DFT results

PdY2Se in Cmcm, orthorhombic was studied in r2SCAN+rVV10, where its energy of formation equals -1.47 eV per atom.
Within r2SCAN meta-GGA, CsMnH3 in P63/mmc is found to have an energy of formation of -0.19 eV per atom.
Within r2SCAN, for the best-conducting or the mean polarisation, GeTe2 (germanium ditelluride) in P-3m1, trigonal is found to have an energy of the lowest plasmon for the best-conducting or the mean polarisation of 6.03 eV.
Within r2SCAN meta-GGA, Ti3Co4Cu in P4/mmm (remark: the magnetic order is undecided) is found to have a net moment of 0.20 μB per atom.
Within DD-RSH-CAM, Ca3VN3 in Cmcm is found to have a computed band gap of 2.32 eV.
ZnPtGe in F-43m, cubic was studied in r2SCAN meta-GGA, where its net moment equals 0.00 μB per atom.
double perovskite MoNiBa2O6 (temperature: 300) was studied in Boltzmann equation in r2SCAN+U, where its mean width of the phonons, as a share of their frequency, in r2SCAN+U at 300 K equals 1.5 %.
ScSrIO6 in P312, trigonal (temperature: 300) was studied in r2SCAN meta-GGA, where its lattice thermal conductivity in its best direction at 300 K by the Boltzmann equation in r2SCAN equals 6.56 W/(m K), its mean lattice thermal conductivity with one isotope of each element at 300 K by the Boltzmann equation in r2SCAN equals 5.76 W/(m K), its share of the heat-carrying phonons' scattering that is by four-phonon collisions at 300 K by the Boltzmann equation in r2SCAN equals 5.2 %, its free path beyond which half of the heat is carried at 300 K by the Boltzmann equation in r2SCAN equals 26.4 nm, its lattice thermal conductivity along a at 300 K by the Boltzmann equation in r2SCAN equals 6.56 W/(m K) and its lattice thermal conductivity along b at 300 K by the Boltzmann equation in r2SCAN equals 6.56 W/(m K).
Within r2SCAN+D4, AsTeS2 in P1, triclinic is found to have a shear modulus of 4 GPa and a Young's modulus of 10 GPa.
Within r2SCAN+U, ZrMnO3 in R-3, rhombohedral is found to have a largest atomic moment of 4.23 μB, a magnetisation of 0.00 T and a lead of parallel spins over the best other order of -11 meV per magnetic atom.
Within r2SCAN meta-GGA, TiWAu in P4/nmm is found to have a net moment of 0.00 μB per atom.
wurtzite lithium chloride was studied in r2SCAN meta-GGA, where its bulk modulus equals 26 GPa. Experimentally, LiCl (Fm-3m) has a bulk modulus of 35.4 GPa (4.2 K).